* bcc Au(110) slab, thickness t = 9.3 Å: DFT-PBEsol (remark: doubtful: it includes the strain energy of another functional's geometry) specific surface energy 1.13 J m⁻² [experimental value: Au (Fm-3m): mean surface energy 1.4 J/m² (solid-vapor)]
* ZrTiSi2 (space group Pmn21), (100) surface, 3.7 Å film: DFT-PBE DOS near E<sub>F</sub> (about ±0.2 eV) 0.717 states/eV per atom
* In<sub>2</sub>Ga<sub>2</sub>AsSc<sub>3</sub>N<sub>8</sub> (space group Pm, no. 6): DFT (r2SCAN) DOS near E<sub>F</sub> (about ±0.4 eV) 0.040 states/eV per atom
* Ga<sub>3</sub>P<sub>2</sub>Sb (space group P3m1, no. 156): DFT (LDA) cell volume per atom 22.2 Å³ per atom
* hexagonal NbSi<sub>2</sub>: DFT-PBEsol E<sub>form</sub> -0.66 eV per atom [experimental value: formation enthalpy -138.2 kJ/mol]
* Mg2SnP2 (space group P-4m2): PW91 cell volume per atom 21.4 Å³ per atom
* InAlYN<sub>3</sub> (space group P3m1, no. 156): DFT-PBE calculated minimum direct band gap 1.994 eV
* GaInPAs(11-20) slab (space group R3m, no. 160), thickness t = 10.4 Å: PBEsol+D3(BJ) calculated minimum direct band gap 1.056 eV
* NbZr<sub>3</sub>Hf<sub>2</sub>N<sub>6</sub> (space group P2/m, no. 10), neutral missing nitrogen atom (VN) (next to 2 Hf, 2 Nb and 2 Zr), 24 atoms/cell: RPBE DOS near E<sub>F</sub> (about ±0.4 eV) 0.327 states/eV per atom
* VMnC<sub>2</sub> (space group P-6m2, no. 187): DFT (LDA) (remark: doubtful) average band velocity magnitude at E<sub>F</sub> 2.390 10⁵ m/s
* B2 AlNi(110) slab (space group Pm-3m, no. 221), thickness t = 18.2 Å: DFT (LDA) (remark: doubtful: it includes the strain energy of another functional's geometry) specific surface energy 2.02 J m⁻²
* WVC(100) slab (space group Pmn2<sub>1</sub>, no. 31), thickness t = 4.4 Å: PET-OMat-S (machine-learned potential) specific surface energy 3.30 J m⁻²
* AlInSe<sub>2</sub> (space group Cm, no. 8), zinc-for-aluminum substitution (ZnAl) (site 3 of 3), dopant: Zn, 11.1%: r2SCANh calculated largest eigenvalue gap in the neighborhood of the Fermi level 1.189 eV, calculated energy gap between occupied and unoccupied states 0.550 eV, total magnetic moment per cell 1 μ_B, maximum local spin moment 0.099 μ_B
* Al<sub>3</sub>ScGa<sub>4</sub>O<sub>12</sub> (space group P1, no. 1): MACE-MPA-0 (machine-learned potential) E<sub>form</sub> -2.63 eV per atom
* Cd2ZrTiO6 (space group R3): DFT-PBEsol longitudinal sound velocity v<sub>l</sub> (polycrystalline) 5.727 km/s, polycrystalline shear wave velocity 2.575 km/s, Debye temperature from elastic wave velocities 373.0 K
* Al<sub>3</sub>Cu<sub>2</sub>(0001) slab (space group P-3m1, no. 164), thickness t = 15.0 Å: DFT-PBEsol WF 4.32 eV
* hexagonal La2O3 (space group P-3m1), Sr substituting for La, 1 in 12: SCAN calculated largest eigenvalue gap in the neighborhood of the Fermi level 4.296 eV, calculated energy gap between occupied and unoccupied states 0.000 eV [experimental value: undoped La2O3 (P-3m1): band gap 5.7 eV]
* ZnSiSb2 (space group P3m1), (11-20) surface, 8.6 Å film: PET-OMat-S (machine-learned potential) specific surface energy 0.35 J m⁻²
* SiTe<sub>2</sub>, neutral antisite silicon on the tellurium sublattice (SiTe) in a sheet, 36 atoms/cell: DFT-PBE WF 4.85 eV
* Zr3TiPd4Sn4 (space group P-43m): DFT (r2SCAN) hole effective mass (harmonic mean over directions) 0.616 m₀, mixing energy relative to TiPdSn and ZrPdSn in the F-43m structure 9.439 meV per atom
* Si<sub>4</sub>GeC<sub>3</sub> (space group P-43m, no. 215), indium-for-silicon substitution (InSi), substituted fraction x = 1/16: PET-OMat-S (machine-learned potential) energy of substitution 1.84 eV
* Zn<sub>2</sub>Cs<sub>2</sub>B<sub>2</sub>As<sub>3</sub>PO<sub>16</sub> (space group P1, no. 1): DFT (LDA) mixing energy relative to CsZnBP<sub>2</sub>O<sub>8</sub> and CsZnBAs<sub>2</sub>O<sub>8</sub> in the P-1 structure 2.432 meV per atom
* fcc Pt, neutral platinum self-interstitial (Pt<sub>i</sub>), 27 atoms/cell: DFT (r2SCAN) DOS near E<sub>F</sub> (about ±0.4 eV) 1.310 states/eV per atom
* Ag<sub>2</sub>Li (space group P-3m1, no. 164): DFT-PBE minimum optical phonon frequency ω<sub>min</sub> at the Γ point (imaginary modes negative) 52.85 cm⁻¹
* MgGeN<sub>2</sub> (space group R-3m, no. 166), neutral missing nitrogen atom (VN), 28 atoms/cell: mBJ calculated largest eigenvalue gap in the neighborhood of the Fermi level 2.149 eV, calculated energy gap between occupied and unoccupied states 0.000 eV [experimental value: MgGeN2 (Pna21): band gap 4.28 eV (film, optical transmittance)]
* BiNaF2Cl2 (space group P4mm, no. 99), S atom occupying a Cl lattice site (next to 4 Bi, 4 Cl, 4 F and 1 Na), 1 in 8: HSE06@PBE calculated largest eigenvalue gap in the neighborhood of the Fermi level 1.870 eV, calculated energy gap between occupied and unoccupied states 1.700 eV, total magnetic moment per cell 1 μ_B, maximum local spin moment 0.405 μ_B
* GeSi<sub>2</sub>C<sub>2</sub>Sn (space group P3m1, no. 156): DFT (r2SCAN) DOS near E<sub>F</sub> (about ±0.4 eV) 0.093 states/eV per atom
* theta-CuAl<sub>2</sub>(101) slab (space group I4/mcm, no. 140), thickness t = 9.4 Å: rVV10 WF 4.64 eV
* InAu<sub>3</sub>AgY (space group R3m, no. 160): PET-OMat-S (machine-learned potential) E<sub>form</sub> -0.44 eV per atom
* Zr3C2 (space group R-3c), (0001) surface, 10.7 Å film: PET-OMAD-S (machine-learned potential) specific surface energy 0.64 J m⁻²
* GeBi<sub>2</sub>Se<sub>4</sub> (space group R3m, no. 160), 2D form, 2 layers thick: LAK (remark: doubtful) WF 5.87 eV
* SiGe<sub>3</sub>N<sub>4</sub>O<sub>2</sub> (space group P1, no. 1): DFT-PBEsol cell volume per atom 13.3 Å³ per atom